DFT results

Within MACE-MPA-0 (machine-learned potential), Al2InGaO6 (P-6m2) is found to have a volume of 11.2 Å³ per atom. Within PBEsol, ScNbSi2 (Pmn21) is found to have a lattice constant a of 3.659 Å, a lattice constant b of 6.876 Å, a lattice constant c of 5.128 Å, a density of 4.995 g/cm³, a mean distance to the nearest neighbour of 2.520 Å and a shortest distance from Si to its first shell of neighbours of 2.408 Å. Fe5Ni3 (Cmmm) (+2.4% biaxial strain in the (100) plane) was studied in SevenNet-l3i5 (machine-learned potential), where its energy relative to the unstrained cell equals 14.67 meV/atom and its mean in-plane stress, positive in tension equals 8.615 GPa. Within r2SCAN, a sheet of MgAl2Se4 is found to have an electron affinity of 3.20 eV. Within PBE+D3(BJ), GaS (R-3m) is found to have a shear modulus (Hill average) of 21.49 GPa, a Young's modulus (Hill average) of 53.60 GPa, an elastic constant C11 of 106.0 GPa, an elastic constant C12 of 30.42 GPa and an elastic constant C13 of 11.48 GPa. Within PBE, ordered Co2Si0.75Ge0.25 (Pm) ((001)-plane biaxial strain: +1%) is found to have a density of states within about 0.4 eV of the Fermi level of 0.979 states/eV per atom, a spin polarisation near the Fermi level of -16.87 %, a largest spin moment on one atom of 0.632 μB, an energy relative to the unstrained cell of 2.184 meV/atom and a mean in-plane stress, positive in tension of 3.102 GPa. Ni4TiSnO8 (F-43m) was studied in RPBE (remark: not the ground state), where its magnetic moment equals 0.57 μB per atom. Within MACE-MPA-0 (machine-learned potential), CuAlCr2Se6 (R3) is found to have an elastic constant C44 of 9.99 GPa. ordered BaZr0.5Ti0.5O3 (Amm2) ((001)-plane biaxial strain: -3%) was studied in PBE, where its calculated band gap equals 2.83 eV. Experiment gives unstrained BaZr0.5Ti0.5O3 (alloy, Pm-3m) a band gap of 3.3 eV (diffuse reflectance). Within PBE, Lu4Fe3B6 (C2/m) is found to have a lattice constant a of 9.259 Å, a lattice constant b of 5.261 Å, a lattice constant c of 7.122 Å and a β of the conventional cell of 103.4 °. Within rev-vdW-DF2, ordered GeS0.25Se0.75 (Pm) ((001)-plane biaxial strain: -2.4%) is found to have a longest distance from S to its first shell of neighbours of 2.482 Å and a strain normal to the (001) plane of 0.755 %. TaWCo4 (F-43m) was studied in r2SCAN, where its calculated band gap equals 0.00 eV. Within optB86b-vdW, Al2NP (P3m1) ((10-10)-plane biaxial strain: -0.75%) is found to have an energy relative to the unstrained cell of 1.329 meV/atom and a mean in-plane stress, positive in tension of -1.847 GPa. Within LAK, Li2BiNbO6 (Amm2) (+3% uniaxial strain along [010]) (remark: doubtful) is found to have an electron effective mass of 0.65 electron masses. LiNbO3-type MgSnO3 (ε = -3% along [0001], all other strain components zero) was studied in PET-OMat-S (machine-learned potential), where its energy relative to the unstrained cell equals 8.010 meV/atom and its uniaxial stress, positive in tension equals -7.566 GPa. Within GFN1-xTB (tight binding), ordered WS0.75Se1.25 (P3m1) (+1.5% axial strain in the [0001] direction) is found to have a calculated smallest direct gap of 1.584 eV.